crystal & space group & case & theory & remark & result & observed \\
\hline
ZrWMoN2 & Cc & - & r2SCAN & - & cell length a 8.886 Å; b-axis lattice constant 5.250 Å; cell parameter along the c axis 5.994 Å; theoretical density 10.84 g/cc; mean nearest-neighbour distance 2.096 Å; interaxial angle β in the conventional cell 119.0 degrees & - \\
Mg2Ni3O8 & C2/m & Rh substituting for Ni (site 1 of 2), 1 in 6 & HSE06 & - & cell length a 10.01 Å; b-axis lattice constant 5.567 Å; cell parameter along the c axis 4.830 Å; mean dopant-site bond length (CN = 6) 1.960 Å; volumetric strain based on volume per atom 2.349 % & - \\
orthorhombic titanium oxybromide & Pmmn & substitutional selenium impurity at the bromine site, site fraction 1/8 & r2SCAN+D3(BJ) & doubtful: the cells may differ in a second way, such as a distortion that only some of them made, so their differences needn't come from the stated change & cell length a 3.373 Å; b-axis lattice constant 3.894 Å; cell parameter along the c axis 8.249 Å; mean dopant-site bond length (CN = 2) 2.440 Å; volumetric strain based on volume per atom 0.538 % & - \\
triclinic K$_2$GeSe$_3$ & P-1 & substitutional silver impurity at the potassium site (site 1 of 2), site fraction 1/12 & r2SCAN & - & cell length a 6.834 Å; b-axis lattice constant 7.387 Å; cell parameter along the c axis 8.606 Å; mean dopant-site bond length (CN = 6) 3.046 Å; volumetric strain based on volume per atom -1.247 % & - \\
rhombohedral Zn$_4$KP$_3$ & R-3m & - & r2SCAN & - & cell length a 4.017 Å; cell parameter along the c axis 34.22 Å & a = 4.045, c = 34.184 Å (200 K, diffraction) \\
trigonal ordered Ga$_{0.875}$Al$_{0.125}$As & P3m1 & substitutional iron impurity at the gallium site (site 2 of 7), site fraction 1/21 & r2SCAN & - & cell length a 3.995 Å; cell parameter along the c axis 26.34 Å; mean dopant-site bond length (CN = 4) 2.430 Å; volumetric strain based on volume per atom -0.077 % & - \\
spinel zinc gallate & Fd-3m & substitutional hafnium impurity at the zinc site, site fraction 1/8 & r2SCAN & - & cell length a 8.413 Å; mean dopant-site bond length (CN = 4) 1.960 Å; volumetric strain based on volume per atom 3.081 % & - \\
trigonal ordered ZnSe$_{0.25}$Te$_{0.75}$ & P3m1 & substitutional aluminum impurity at the zinc site (site 2 of 4), Al doping level: 2.78% & r2SCAN & - & cell length a 4.254 Å; cell parameter along the c axis 13.91 Å; mean dopant-site bond length (CN = 4) 2.559 Å; volumetric strain based on volume per atom 0.505 % & - \\